formula & space group & functional & volume [Å3/atom] & measured \\
\hline
Cs2Fe(SO4)F2 & P-1 & r²SCAN+U & 20.5 & - \\
c-zirconium dioxide & - & r²SCAN+rVV10 & 10.9 & volume = 11.34 Å³/atom (diffraction) \\
LiBF4 & Cmcm & r²SCAN+rVV10 & 9.7 & LiBF4 (P3121): volume = 12.67 Å³/atom (200 K, diffraction) \\
Ra4Sr2Bi2O11 & C2, #5 & r²SCAN & 18.3 & - \\